We ran GW (G0W0@PBE) on delafossite copper indium oxide and found that its theoretical VBM–CBM gap is 1.47 eV.
When WO3 (space group P4/nmm) is calculated with DFT (PBEsol) (remark: doubtful: it includes the strain energy of another functional's geometry), the ΔE relative to Pbca is 6.24 meV atom⁻¹.
When Ru2Co2CuAl3 (space group P2/m) (+3% biaxial strain in the (001) plane) is calculated with DFT-LDA, the DOS within ~0.2 eV of EF is 1.065 states/eV per atom.
When trigonal Pb6O (space group P-31c) (-3% biaxial strain in the (0001) plane, other dimensions held) is calculated with DFT (PBEsol), the DOS within ~0.4 eV of EF is 0.432 states/eV per atom and the half-trace of the in-plane stress tensor (compression negative) is -4.051 GPa.
When MgCdO2 (space group P4/mmm) is calculated with SevenNet-l3i5 (machine-learned potential), the mean atomic volume is 12.0 Å³/atom.
When monoclinic TiSi2O6 (space group C2) is calculated with DFT (PBEsol), the low-frequency dielectric constant is 5.6.
When cotunnite-type CaH2 (space group Pnma) (-1.6% biaxial strain in the (010) plane) is calculated with DFT (PBE), the low-frequency dielectric constant is 11.3.
We ran GFN1-xTB (tight binding) on Ti4V3N7 (space group C2/m) (remark: without LO-TO splitting) and found that its highest optical phonon frequency at Γ is 493 cm-1.
We ran DFT (PBEsol) on hexagonal NbTaN2 (space group P-6) (+1.5% biaxial strain in the (0001) plane) and found that its (0001) out-of-plane strain is -0.673 %.
When rhombohedral Sn2SSe (space group R-3m) is calculated with rSCAN, the mean atomic volume is 25.7 Å³/atom.
We ran DFT (PBEsol) on orthorhombic GaInScN3 (space group Imm2) (+2.4% biaxial strain in the (001) plane, other dimensions held) and found that its strain energy Es is 14.90 meV atom⁻¹ and its half-trace of the in-plane stress tensor (compression negative) is 7.150 GPa.
We ran MACE-MPA-0 (machine-learned potential) on Co2IrPd2Si5 (space group P4mm) (remark: doubtful: it relaxed to a cell whose proportions differ from the given one's by over 8%) and found that its formation energy from the elements is -0.33 eV per atom.
When tetragonal pentamolybdenum trisilicide (space group I4/mcm) (+3% biaxial strain in the (110) plane) is calculated with DFT (PBEsol), the unit cell dimension a is 9.663 Å, the c is 5.016 Å, the calculated density is 8.009 g/cm3, the mean distance to the closest neighbouring atom is 2.526 Å, the min. Mo–1NN distance is 2.501 Å and the distance from molybdenum to the furthest atom in its first coordination sphere is 3.305 Å. In experiments on unstrained Mo5Si3 (D8m, I4/mcm), the density is 8.12 g/cm³. In experiments on unstrained Mo5Si3 (I4/mcm), a = 9.642, c = 4.909 Å.
When rock-salt CaO (space group Fm-3m) (+3% biaxial strain in the (001) plane, other dimensions held) is calculated with DFT (PBE), the mean distance to the closest neighbouring atom is 2.420 Å, the min. Ca–1NN distance is 2.420 Å and the distance from calcium to the furthest atom in its first coordination sphere is 2.492 Å.
We ran DFT (PBEsol) on tetragonal ZnCdO2 (space group P4/nmm) and found that its mean atomic volume is 14.3 Å³/atom.
When Bi2Te3 (space group R-3m) is calculated with optB88-vdW, the theoretical VBM–CBM gap is 0.31 eV. Measurements on it find a band gap of 0.15 eV (tellurobismuthite).